Computed values

LiPtH (space group P4/mmm) by PBEsol → average volume per atom 10.0 Å³/atom
CuZrSe2 (space group P-3m1) by PET-MAD-S 1.6 (machine-learned potential) → average volume per atom 19.2 Å³/atom
In₂AlPTe₃ (space group Cm, monoclinic) by PET-OMat-S (machine-learned potential) → average volume per atom 31.9 Å³/atom
GeS2 (space group P42/nmc) by LDA → average volume per atom 20.7 Å³/atom; vs experiment: GeS2 (I-42d): volume 22.88 Å³/atom (diffraction)
LaGaIn₂O₆ (space group R3̄, rhombohedral) by optPBE-vdW → average volume per atom 14.8 Å³/atom
TiSTe (space group P6̄m2, hexagonal), P = 3 GPa by LDA → average volume per atom 19.6 Å³/atom
silicon(IV) selenide (space group Ibam, orthorhombic), P = 2 GPa by SevenNet-l3i5+D3(BJ) (machine-learned potential) → average volume per atom 24.0 Å³/atom; vs experiment: SiSe2 (Ibam) at ambient pressure: volume 28.25 Å³/atom (diffraction)
Ba4N2HCl (space group R-3m) by optPBE-vdW → average volume per atom 26.1 Å³/atom
Mg₂NiN₂ (space group C2/m, monoclinic), under biaxial strain of -1.5% in the (001) plane by HSE06 → average volume per atom 12.0 Å³/atom
WPtCu (space group I4mm, tetragonal) by MACE-MPA-0 (machine-learned potential) → average volume per atom 14.4 Å³/atom
K₄GaBr₅ (space group I4, tetragonal), under biaxial strain of +2% in the (001) plane by LDA → average volume per atom 32.3 Å³/atom
Cu₂CdGeSeTe₃ (space group Cm, monoclinic), under biaxial strain of -1.5% in the (001) plane by MACE-MPA-0 (machine-learned potential) → average volume per atom 28.0 Å³/atom